Computed values

DFT (r2SCAN) run on monoclinic zinc antimonate (C2/m, #12) finished: theoretical energy gap = 1.4 eV; vs measured: ZnSb2O6 (P42/mnm): band gap = 3.35 eV (powder, UV-vis diffuse reflectance)